Computed values

PET-OMat-S (machine-learned potential) run on Cd1 Pb1 Te2 (space group R-3m, rhombohedral) finished: volume = 32.0 Å³/atom
PBEsol run on La1 Ni3 Pb2 (space group P6/mmm, hexagonal), under an applied pressure of 3 GPa finished: density of states within about 0.2 eV of the Fermi level = 1.106 states/eV per atom
LAK run on L21 TiNi2In, +1.5% (001) biaxial strain, out-of-plane dimension fixed finished: density of states within about 0.2 eV of the Fermi level = 0.833 states/eV per atom, mean Fermi velocity = 2.969 10⁵ m/s
HSE06 run on dimagnesium titanate (Mg2TiO4) (space group Fd-3m, cubic), at the lattice parameters of Mg2SiO4 finished: calculated smallest direct gap = 6.677 eV
MACE-MPA-0 (machine-learned potential) run on PtPd2NiGe2 (space group P-4m2) finished: formation energy = -0.46 eV/atom
LDA run on Ag5 Au1 In2 (space group C222, orthorhombic), uniaxially strained by +1.6% along [010] (remark: doubtful) finished: energy relative to the unstrained cell = 0.959 meV/atom
LDA (VWN) run on As2 Cd2 Eu1 (space group P-3m1, trigonal) finished: net magnetic moment = 1.39 μB/atom; vs measured: saturation moment per atom = 1.4 μB (trigonal layered, 4 K, magnetometry)
MACE-MPA-0 (machine-learned potential) run on Al2 As1 Ga2 Sb3 (space group R3m, rhombohedral) finished: lowest optical phonon at the zone centre (negative if imaginary) = 40.62 cm⁻¹
HSE06 run on ZrSe2 (space group P-3m1) (remark: doubtful: the step to a band edge, which was taken from another method's bands, may not hold here) finished: calculated smallest direct gap = 1.689 eV; vs measured: smallest direct gap = 1.61 eV
PBEsol run on Cd2 S3 Se3 Sn4 (space group P2/m, monoclinic), +1% biaxial strain parallel to (100) finished: volume = 24.0 Å³/atom
PBEsol run on B2 MgAg, under an applied pressure of 16 GPa finished: volume = 15.2 Å³/atom; vs measured: MgAg (Pm-3m) at ambient pressure: volume = 18.00 Å³/atom (diffraction)
PBEsol run on Al1 Mo6 Pt1 (space group Pm-3, cubic), uniaxially strained by -2% along [001] (remark: doubtful) finished: density of states within about 0.2 eV of the Fermi level = 0.605 states/eV per atom
PBEsol run on Ge2 Si4 W3 (space group Fmm2, orthorhombic), +1.6% (010) biaxial strain, out-of-plane dimension fixed finished: calculated band gap = 0.00 eV
MACE-MPA-0 (machine-learned potential) run on Ge1 Ni1 Pd1 (space group P3m1, trigonal) finished: volume = 14.3 Å³/atom
rSCAN run on Ga1 Pt2 (space group P-62m, hexagonal) finished: calculated band gap = 0.00 eV
PET-OMat-S (machine-learned potential) run on trisodium antimonate (Na3SbO4) (space group P-43n, cubic), +1% biaxial strain parallel to (111) finished: volume = 15.8 Å³/atom; vs measured: unstrained Na3SbO4 (P2/c): volume = 12.21 Å³/atom (diffraction)
LDA run on WVS2Se2 (space group P3m1) finished: density of states within about 0.2 eV of the Fermi level = 0.407 states/eV per atom, spin polarisation near the Fermi level = -22.75 %, largest spin moment on one atom = 0.537 μB
PBE run on C4 Ho4 Ni13 (space group Cmmm, orthorhombic) finished: formation energy = -0.35 eV/atom
PBEsol run on Mo2 W1 (space group C2/m, monoclinic), +2% biaxial strain parallel to (001) finished: lattice constant a = 9.599 Å, lattice constant b = 4.529 Å, lattice constant c = 5.410 Å, density = 13.17 g/cm³, mean distance to the nearest neighbour = 2.702 Å, shortest distance from W to its first shell of neighbours = 2.703 Å
PBEsol run on Ge2 N4 Si1 (space group Pm, monoclinic), +3.6% [001]/[010] shear strain finished: mean electron effective mass = 0.33 m_e
PBEsol run on lanthanum orthotantalate (LaTaO4) (space group P-4m2, tetragonal), under an applied pressure of 2.5 GPa finished: volume = 12.1 Å³/atom; vs measured: LaTaO4 (Cmc21) at ambient pressure: volume = 13.63 Å³/atom (diffraction)
r2SCAN run on O3 S3 W2 (space group Cmm2, orthorhombic), under an applied pressure of 4 GPa finished: calculated band gap = 0.00 eV
MACE-MPA-0 (machine-learned potential) run on Zr2TiS6 (space group P-3m1) finished: volume = 17.8 Å³/atom
PBE+U run on Eu1 Hg1 S4 Sn1 (space group Pnn2, orthorhombic) finished: lattice constant a = 10.56 Å, lattice constant b = 10.65 Å, lattice constant c = 6.658 Å
PBE run on tetragonal tungsten silicide, -1.2% biaxial strain parallel to (001) (remark: without LO-TO splitting) finished: highest zone-center phonon frequency = 441 cm-1; vs measured: WSi2 (I4/mmm): highest zone-centre phonon = 450 cm⁻¹ (film, Raman scattering)
PBEsol run on Cd2 Cu1 O3 (space group Immm, orthorhombic) finished: density = 7.747 g/cm³, mean distance to the nearest neighbour = 2.033 Å, lattice constant a = 3.160 Å, lattice constant b = 3.761 Å, lattice constant c = 12.13 Å, mean distance from the Cd site to its 7 nearest neighbours = 2.425 Å
GFN1-xTB (tight binding) run on Ge1 Ni4 Si3 (space group P2_1, monoclinic), -3% biaxial strain parallel to (001) (remark: doubtful: it relaxed to a cell whose proportions differ from the given one's by over 8%) finished: volume = 13.6 Å³/atom
PET-OMat-S (machine-learned potential) run on Cd2 Co1 (space group Fddd, orthorhombic) finished: volume = 18.2 Å³/atom
PBEsol run on Co1 Ru1 Si4 (space group R-3m, rhombohedral), under an applied pressure of 5 GPa finished: lattice constant a = 3.709 Å, lattice constant c = 20.05 Å, density = 5.679 g/cm³, mean distance to the nearest neighbour = 2.283 Å, shortest distance from Si to its first shell of neighbours = 2.232 Å, longest distance from Si to its first shell of neighbours = 2.704 Å
AM05 run on B1 zirconium(III) nitride finished: density of states within about 0.2 eV of the Fermi level = 0.325 states/eV per atom, mean Fermi velocity = 10.40 10⁵ m/s, shear modulus (Hill average) = 163.2 GPa, Young's modulus (Hill average) = 407.4 GPa, elastic constant C11 = 592.1 GPa, elastic constant C12 = 108.4 GPa; vs measured: shear modulus = 153 GPa (rock salt, average shear modulus), Young's modulus = 510 GPa (fcc), C11 = 471 GPa (rock salt), C12 = 88 GPa (295 K, neutron scattering)
PBE run on C (space group Fd-3m) finished: volume = 5.7 Å³/atom; vs measured: volume = 5.67 Å³/atom (diffraction)
LDA run on Br6 Mg2 Sn1, isolated sheet finished: electron affinity = 3.84 eV